{"compound": "Au₂SbTe", "space_group": "Cm", "method": "HSEsol", "volume [Å³ per atom]": 23.0}
{"compound": "Zn₂Sn₂P₃As", "space_group": "C2", "method": "r²SCAN", "volume [Å³ per atom]": 23.2}
{"compound": "ZnVN₂", "space_group": "R3̄m", "method": "PBEsol", "volume [Å³ per atom]": 9.1}
{"compound": "CsLiTeBr₆", "space_group": "P312", "method": "r²SCAN", "volume [Å³ per atom]": 39.5}
{"compound": "Rb₄RuO₄", "space_group": "C2/m", "method": "HSE06", "volume [Å³ per atom]": 21.7}
{"compound": "NbCrN", "space_group": "P4/nmm", "method": "OFR2", "volume [Å³ per atom]": 11.0, "expt.": "volume = 11.36 Å³/atom (diffraction)"}
{"compound": "rocksalt InN", "system": "-3% uniaxial strain along [110]", "method": "r²SCAN+SOC", "volume [Å³ per atom]": 12.4, "expt.": "unstrained InN (P63mc): volume = 15.39 Å³/atom (diffraction)"}
{"compound": "HgTl₂Cl₂", "space_group": "I4/mmm", "method": "OFR2", "volume [Å³ per atom]": 34.2}
{"compound": "SnF₄", "space_group": "I4̄3m", "system": "at 6 GPa", "method": "rVV10", "volume [Å³ per atom]": 12.1, "expt.": "SnF4 (I4/mmm) at ambient pressure: volume = 13.01 Å³/atom (diffraction)"}
{"compound": "D022 TaAl₃", "system": "+2% biaxial strain in the (001) plane", "method": "optB86b-vdW", "volume [Å³ per atom]": 16.3, "expt.": "unstrained TaAl3 (I4/mmm): volume = 15.75 Å³/atom (293 K, diffraction)"}
{"compound": "VGa", "space_group": "Cmmm", "method": "LAK", "volume [Å³ per atom]": 14.3}
{"compound": "CsMgInBr₂Cl₄", "space_group": "C2", "method": "r²SCAN", "volume [Å³ per atom]": 34.1}
{"compound": "BSe", "space_group": "R3̄m", "method": "rev-vdW-DF2", "volume [Å³ per atom]": 16.4}
{"compound": "Sr2CN2Cl2", "space_group": "C2/m", "method": "r²SCAN", "volume [Å³ per atom]": 21.2, "expt.": "volume = 20.98 Å³/atom (diffraction)"}
{"compound": "V4Ir", "space_group": "C2/m", "method": "r²SCAN", "volume [Å³ per atom]": 13.3}
{"compound": "TiWAu", "space_group": "P-3m1", "method": "r²SCAN", "volume [Å³ per atom]": 16.3}